Simulation summary

Compound; Space group; Theory; Volume per atom [Å^3/atom]; observed
TlBiCdBr6; P-31c; r2SCAN+rVV10; 35.3; -
lutetium iridium germanide LuIrGe; Pnma; DFT (r2SCAN); 17.8; volume 17.65 Å³/atom (diffraction)
cobalt palladium silicide Co2PdSi2; P4/mbm; DFT (r2SCAN); 11.6; -
yttrium scandium indium oxide YSc2InO; P4/mmm; DFT (r2SCAN); 18.9; -
Ta5NbSn2 intermetallic; P-4m2; DFT (r2SCAN); 18.6; -
sodium cobalt neptunium sulfide NaCoNp2S4; Cmcm; DFT (r2SCAN); 23.1; -
Y5Pt2 intermetallic; C2/c; DFT (r2SCAN); 27.3; -
MgAg5Ga intermetallic; P4/mmm; DFT (r2SCAN); 18.2; -
rubidium sodium palladium antimonide RbNaPdSb2; Cmcm; r2SCAN+rVV10; 30.2; -
Cu2Au4ZnIn intermetallic; R-3m; DFT (r2SCAN); 16.0; -
AgTe2Se; R3m; r2SCAN+rVV10; 25.5; -
GaPSe4; P21/c; r2SCAN+rVV10; 26.4; -